CsFeMo2O8 (space group P-3)
functional: DD-RSH-CAM
remark: not the ground state
calculated maximum gap around the Fermi energy: 5.887 eV
calculated electronic gap between occupied and empty levels: 5.887 eV
maximum spin magnetic moment on a single atom: 4.442 Bohr magnetons

AlCu2InS2Se2 (space group C2), (100) surface, 13.8 Å thick film
functional: DFT (LDA)
conduction band minimum below the vacuum level: 4.01 eV

O2Sr, thin (100)-oriented layer, ~10 Å thick, outermost O replaced by Se
functional: DFT-r2SCAN
remark: doubtful: the cell isn't fully relaxed
calculated min. direct gap: 1.669 eV

LaO6SrTi2 (space group I-42m), La_Sr^{×} center, 40-site supercell
functional: DFT-PBEsol
DOS near EF (about ±0.4 eV): 0.325 states/eV per atom

CuPd2Sn (space group P4/mmm), Pb_Sn center, 25% Pb doping
functional: DFT-r2SCAN
a-axis lattice constant: 4.021 Å
lattice parameter c: 3.855 Å
mean dopant-site bond length (CN = 12): 2.839 Å
relative change in volume per atom: 1.490 %

NO3Zr8 (space group C2/m), C_i^{×} center, 36-atom supercell, elemental reference states
functional: SevenNet-l3i5 (machine-learned potential)
defect formation enthalpy ΔHf: -0.80 eV

L21 Pd2SnTi
functional: DFT-r2SCAN
a-axis lattice constant: 6.418 Å
lab value: a = 6.335 Å (cubic MnCu2Al-type full Heusler, 300 K, powder XRD)

NdO4Sc (space group Cm)
functional: SevenNet-0 (machine-learned potential)
average volume per atom: 12.8 Å³/atom

V3W5 (space group Im-3m), Mo_W center (next to 8 W), 1 of 20 replaced
functional: DFT-r2SCAN
substitutional energy: -0.02 eV

O8SiTi3 (space group Pm), Hf_Ti center (site 3 of 3), 1 of 6 replaced
functional: DFT-HSE06
substitutional energy: -0.75 eV

Hf2Ni4Sb4Zr (space group I-42m), Sb_Hf^{×} center, 33-site supercell
functional: BEEF-vdW
calculated maximum gap around the Fermi energy: 0.408 eV
calculated electronic gap between occupied and empty levels: 0.000 eV

NiO6Sr2Ta (space group I4/m)
functional: DFT-PBEsol
DOS near EF (about ±0.4 eV): 0.182 states/eV per atom
spin polarization around the Fermi energy: 79.41 %
maximum spin magnetic moment on a single atom: 0.813 Bohr magnetons

ordered Hg0.75Zn0.25Te (space group R3m), (11-20) surface, 9.1 Å thick film
functional: DFT-r2SCAN
conduction band minimum below the vacuum level: 4.06 eV

BaCa2Mg2Sn2 (space group R-3m), Ag substituting for Mg, 1 in 8
functional: optB88-vdW
remark: doubtful: it includes the strain energy of another functional's geometry
substitutional energy: -0.40 eV

F3I3Ti2 (space group Amm2)
functional: r2SCAN+D3(BJ)
remark: doubtful
average electron effective mass: 4.56 m0

BiCuS2 (space group Fdd2), (100) surface, 3.8 Å thick film
functional: vdW-DF3-opt1
ionization energy: 4.56 eV